Simulation summary

Zr2NiSi3 in Fmmm, orthorhombic by r²SCAN → volume per atom 15.8 Å³ per atom
Y3NiLiCuAl3 in P-62c, hexagonal, +0.8% biaxial strain in the (0001) plane by r²SCAN → volume per atom 19.6 Å³ per atom
FeCoZn in P63/mmc, hexagonal by r²SCAN → volume per atom 11.9 Å³ per atom
TiAu4 in I4/m, tetragonal, +1% biaxial strain in the (001) plane by HSE06 → volume per atom 17.0 Å³ per atom
TaV2S3Se3 in Cm by rev-vdW-DF2 → volume per atom 19.3 Å³ per atom
indium bismuthide in P-6m2, hexagonal, +2% uniaxial strain along [0001] by PBEsol → volume per atom 28.9 Å³ per atom [experiment: unstrained InBi (P4/nmm): volume = 29.88 Å³/atom (diffraction)]
BaMgPF in P4/nmm, tetragonal by r²SCAN+rVV10 → volume per atom 21.8 Å³ per atom
HfSnO4 in Cmmm, orthorhombic by TM → volume per atom 12.4 Å³ per atom
HfTe in P4/nmm, tetragonal, +3.6% biaxial strain in the (001) plane by rVV10 → volume per atom 26.8 Å³ per atom
silicon-III, +1.5% uniaxial strain along [110] by LDA → volume per atom 17.9 Å³ per atom [experiment: unstrained Si (Ia-3): volume = 18.26 Å³/atom (diffraction)]
KInBiH in P3m1, trigonal by PET-OMat-S (machine-learned potential) → volume per atom 30.7 Å³ per atom
Nb2Mo5W5 in P2/c, monoclinic, +1% biaxial strain in the (001) plane by PBEsol → volume per atom 16.0 Å³ per atom
Bi3InS6 in R3m by r²SCAN+D3(BJ) → volume per atom 25.1 Å³ per atom
TlRbLi2Te2 in P4mm, tetragonal by r²SCAN → volume per atom 31.2 Å³ per atom
Mg3Cd3Se2Te4 in P3m1, trigonal by MACE-MPA-0 (machine-learned potential) → volume per atom 33.2 Å³ per atom
SbAuF6 in Fm-3m, cubic by r²SCAN → volume per atom 20.6 Å³ per atom
Mg2MoInO6 in R3, rhombohedral, +1% biaxial strain in the (0001) plane by r²SCAN → volume per atom 11.2 Å³ per atom
C10H4Br2N4S4 in P21/c, monoclinic, at 3 GPa by rVV10 → volume per atom 13.1 Å³ per atom [experiment: C10H4Br2N4S4 (P21/c) at ambient pressure: volume = 15.41 Å³/atom (296 K, diffraction)]
Mo2Re2S3Te5 in P3m1, trigonal by rVV10 → volume per atom 23.2 Å³ per atom
HgZn4S3Se2 in Imm2, orthorhombic, -1.2% biaxial strain in the (100) plane by PBEsol → volume per atom 21.3 Å³ per atom
Al7P6Sb in Cm, monoclinic by GFN1-xTB (tight binding) → volume per atom 21.8 Å³ per atom
Lu3SnC in Pm-3m, cubic by PBEsol → volume per atom 20.6 Å³ per atom
Ir3Ge in Fm-3m, cubic by PBEsol → volume per atom 14.5 Å³ per atom
Ti3WO8 in Immm by PBEsol (remark: doubtful) → volume per atom 10.6 Å³ per atom